Crystal; Symmetry; Case; observed; Functional; Remark; Result
InSbSeTe₂; R3m; -; -; PET-OMAD-S (machine-learned potential); doubtful: it includes the strain energy of another functional's geometry; formation energy -0.24 eV per atom
InGa₃O₆; Cm; lead atom occupying a gallium lattice site (site 2 of 3), 16.7% Pb; -; DFT (PBE); doubtful; "net spin moment of the cell 0.371 μB; largest spin moment on one atom 0.087 μB"
Fe; Fm3̄m; (110)-oriented surface, 4.8 Å film; Fe (phase not stated): work function 4.5 eV (single crystal, (110) face, stepped surface); DFT (PBE); doubtful; work function 4.54 eV
SrBaH₄; P4/mmm; (101)-oriented surface, 7.1 Å film; -; DFT (PBEsol); -; ionization energy 4.19 eV
Co; -; (001) film, about 9 Å thick; -; DFT (PBE); -; "density of states within about 0.2 eV of the Fermi level 1.126 states/eV per atom; spin polarisation near the Fermi level -74.66 %; largest spin moment on one atom 1.874 μB"
IrMoO5; Amm2; -; -; DFT (PBE); without LO-TO splitting; highest zone-center phonon 871 cm⁻¹
Ag3NbTeS3; R3m; -; -; DFT (PBEsol); -; "hole mass (harmonic mean over directions) 0.610 m_e; shear modulus (Hill average) 14.18 GPa; Young's modulus (Hill average) 36.44 GPa; highest zone-centre vibration of the computed cell 388.8 cm⁻¹; Poisson's ratio (Hill average) 0.285; longitudinal speed of sound in a polycrystal 3.091 km/s"
SnSi₅C₆; P31m; -; -; DFT (PBE); -; "lattice constant a 5.493 Å; lattice constant c 5.200 Å"
ZrSSe; P3m1; sheet, 2 layers; -; PBE+D3(BJ); -; "mean distance to the nearest neighbour 2.601 Å; height between the outermost atoms 8.966 Å; mean spacing of the layers 5.911 Å"
Ta₃MoWC₅; Imm2; -; -; DFT (PBE); -; bulk modulus 333 GPa
GeSiO₄; Cc; (010)-oriented surface, 13.3 Å film; -; DFT (PBEsol); doubtful: it includes the strain energy of another functional's geometry; surface energy 1.53 J/m²
CuTaS₃; Pnma; -; optical gap 1.0 eV (roughly, at an unstated temperature, by diffuse reflectance, on a powder); HSE06 hybrid DFT; doubtful: the step to a band edge, which was taken from another method's bands, may not hold here; computed band gap 1.08 eV
In3NAs2; I-4m2; (100) surface, 6.1 Å film; -; PET-MAD-S 1.6 (machine-learned potential); -; surface energy 0.68 J/m²
ZrO2; C2/m; Y substituting for Zr (site 2 of 2), 12.5% Y; undoped ZrO2 (phase not stated): band gap 5.8 eV; HSE06@PBE; -; "computed widest gap near the Fermi level 4.599 eV; computed gap between filled and empty levels 1.655 eV; net spin moment of the cell 1 μB; largest spin moment on one atom 0.294 μB"
SnPt₂Se₆; P3̄m1; indium atom occupying a platinum lattice site, 25% In; -; rev-vdW-DF2; -; density of states within about 0.4 eV of the Fermi level 0.319 states/eV per atom
TaWS2Se2; P3m1; Br substituting for Se (next to 3 W), 1 in 8; -; r2SCAN+rVV10; -; substitution energy 0.82 eV
CuH; P6₃mc; (101̄0)-oriented surface, 12.2 Å film; -; DFT (PBEsol); -; computed band gap 0.43 eV
InGa3Al2N6; Cm; neutral Al vacancy (site 1 of 2), 36-atom cell; -; WC; -; "net spin moment of the cell 3 μB; largest spin moment on one atom 0.237 μB"
InAl3O6; R3; neutral O vacancy (3-fold site), 40-atom cell; -; DFT (PBE); -; "mean outward shift of the defect site's first shell of neighbours 0.115 Å; largest shift of a host atom 0.347 Å"
In₄Al₂As₃Sb₃; P3m1; neutral antisite antimony on the indium sublattice (site 1 of 4), 36-atom cell; -; HSEsol; -; "net spin moment of the cell 0.019 μB; largest spin moment on one atom 0.002 μB"
NbS₂; -; neutral sulfur vacancy defect in a sheet, 36-atom cell; -; DFT (PBEsol); -; work function 5.88 eV
In₅N₂P₃; Imm2; (100)-oriented surface, 5.8 Å film; -; PET-OMAD-S (machine-learned potential); -; surface energy 0.80 J/m²
La₂Pt₂O₇; Fd3̄m; bismuth atom occupying a lanthanum lattice site, 1 in 8; -; DFT (PBEsol); -; "lattice constant a 10.47 Å; mean distance from the doped site to its 8 nearest neighbours 2.478 Å; change in volume per atom -0.318 %"
Cu4O3; I41/amd; neutral O interstitial, 28-atom cell; -; r2SCAN meta-GGA; -; "density of states within about 0.4 eV of the Fermi level 0.254 states/eV per atom; spin polarisation near the Fermi level -31.42 %; largest spin moment on one atom 0.580 μB"
antiperovskite Sr₃PbO; -; -; -; WC; doubtful; "shear modulus (Hill average) 36.92 GPa; Young's modulus (Hill average) 88.07 GPa; elastic constant C11 89.26 GPa; elastic constant C12 27.08 GPa; elastic constant C44 41.40 GPa; Poisson's ratio (Hill average) 0.193"
Bi₄TeSe₅; R3m; -; -; GFN1-xTB (tight binding); doubtful: the cell and its end members may not have kept one structure; energy of mixing from Bi2Te3 and Bi2Se3 in the R-3m structure -1.041 meV/atom
W₄Ta₃Mo; Pm; -; -; EAM (force field); -; "transverse speed of sound in a polycrystal 2.607 km/s; elastic Debye temperature 338.1 K"
Bi4PO4Cl; C2/m; -; -; DFT (PBEsol); -; "shear modulus (Hill average) 37.68 GPa; Young's modulus (Hill average) 94.11 GPa"
zinc-blende InSb; F-43m; (110) surface, 11.6 Å film; ionisation energy 4.84 eV (single crystal, (110) face, 1x1 surface); DFT (PBE); -; ionization energy 4.41 eV
B20 CrSi; -; (001)-oriented surface, 11.4 Å film; CrSi (P213): work function 3.47 eV (298 K); DFT-LDA; doubtful; work function 4.50 eV
SiSn; R3m; Ga substituting for Si (next to 3 Si and 1 Sn), 6.25% Ga; -; DFT (PBEsol); -; density of states within about 0.4 eV of the Fermi level 0.104 states/eV per atom
Ge₆Si₃C; Cm; -; -; DFT-LDA; -; computed band gap 0.00 eV